DFT results

- monoclinic RbNa2Sc3S6 (No. 8): PET-OMAD-S (machine-learned potential) energy of formation -1.7 eV per atom
- n = 3 Ruddlesden–Popper Sr4Ti3O10, (110) in-plane biaxial strain of +1.6%: PBEsol (remark: without LO-TO splitting) top optical phonon 688 cm⁻¹
- cubic LaYCuZn (No. 216), at the lattice parameters of LaYAgZn: mBEEF density of states within about 0.2 eV of the Fermi level 0.757 states/eV per atom, mean Fermi velocity 4.083 10⁵ m/s
- CuAl2-type Ta2Ni, (001) in-plane biaxial strain of -3%: r2SCAN+SOC volume 15 Å³ per atom [measured: unstrained Ta2Ni (I4/mcm): volume 15.55 Å³/atom (diffraction)]
- trigonal boron monoselenide (No. 164): HSE06 (remark: doubtful: it includes the strain energy of another functional's geometry) energy relative to the R-3m structure 0.11 meV/atom
- tetragonal Au2Ag2SnSb (No. 107): LAK density of states within about 0.2 eV of the Fermi level 0.337 states/eV per atom
- tetragonal KNaMg2P2 (No. 99): LDA+SOC computed smallest direct gap 1.492 eV
- monoclinic BaSrTa4O12 (No. 10): MACE-MPA-0 (machine-learned potential) bulk modulus 129 GPa
- orthorhombic TiRh5 (No. 65), under uniaxial strain of -1% in the [001] direction: LDA volume 13 Å³ per atom
- tetragonal TiV2CN2 (No. 107): PET-OMAD-S (machine-learned potential) energy of formation -1.2 eV per atom
- orthorhombic TiMo6Ga (No. 38): PBEsol bulk modulus 230 GPa
- monoclinic CaGe2O5, (001) in-plane biaxial strain of +1%: r2SCAN longest distance from Ca to its first shell of neighbours 2.499 Å, strain normal to the (001) plane -0.626 %
- monoclinic Li2In2STe3 (No. 5): optB88-vdW (remark: doubtful: it includes the strain energy of another functional's geometry) energy of formation -0.7 eV per atom
- monoclinic TiSn3Se8 (No. 10): rev-vdW-DF2 volume 26 Å³ per atom
- tetragonal V2Cr3 (No. 139): PBEsol bulk modulus 248 GPa
- monoclinic HfZr2N (No. 5), under uniaxial strain of -0.5% in the [100] direction: HSE06 volume 18 Å³ per atom
- tetragonal Cs2TlTaSe4 (No. 121): r2SCAN highest zone-centre vibration of the computed cell 273.7 cm⁻¹
- SrAlGaPo4 (I222): LAK computed band gap 0.6 eV
- orthorhombic Ru2RhAl3 (No. 65): HSE06 (remark: doubtful: it includes the strain energy of another functional's geometry) energy of formation -1.1 eV per atom
- monoclinic BaCaAs12 (No. 6): PBEsol computed band gap 0.0 eV
- tetragonal Ga2Al2B3As7 (No. 119): PBEsol (remark: without LO-TO splitting) top optical phonon 598 cm⁻¹
- TiRh (Cmmm): PET-OMat-S (machine-learned potential) energy of formation -0.8 eV per atom [measured: TiRh (phase not stated): formation enthalpy -143 kJ/mol, or -0.741 eV/atom (calorimetry at 1400 K, high-temperature mixing calorimetry)]
- cubic Y6Al2N (No. 225): PBEsol lowest optical phonon at the zone centre (negative if imaginary) 51.43 cm⁻¹, electrons' mean free path at 300 K 5.475 nm
- tetragonal Pt4SeS3 (No. 121): HISS volume 19 Å³ per atom
- Cd2Hg2ZnSe5 (R3m), +2.4% biaxial strain in the (10-10) plane: r2SCAN (remark: without LO-TO splitting) top optical phonon 210 cm⁻¹
- antiperovskite Na3TeH: r2SCAN computed smallest direct gap 3.620 eV
- hexagonal TiGe (No. 194): MS2 (remark: doubtful: it includes the strain energy of another functional's geometry) energy of formation -0.5 eV per atom
- LaEuPd6Au4 (Immm): HISS computed band gap 0.0 eV
- rhombohedral InGaSSe (No. 160), -3% (0001) biaxial strain, out-of-plane dimension fixed: r2SCAN+D3(BJ) energy relative to the unstrained cell 18.15 meV/atom, mean in-plane stress, positive in tension -4.028 GPa
- tetragonal Au4Al3 (No. 139): EAM (force field) (remark: doubtful: it relaxed to a cell whose proportions differ from the given one's by over 8%) lowest optical phonon at the zone centre (negative if imaginary) 40.52 cm⁻¹
- PbSn (Pmma): PBEsol bulk modulus 35 GPa
- cubic Na3AuO (No. 221): MACE-MPA-0 (machine-learned potential) shear modulus (Hill average) 21.08 GPa, Young's modulus (Hill average) 52.56 GPa, elastic constant C11 63.69 GPa, elastic constant C12 19.99 GPa, elastic constant C44 20.59 GPa, Poisson's ratio (Hill average) 0.246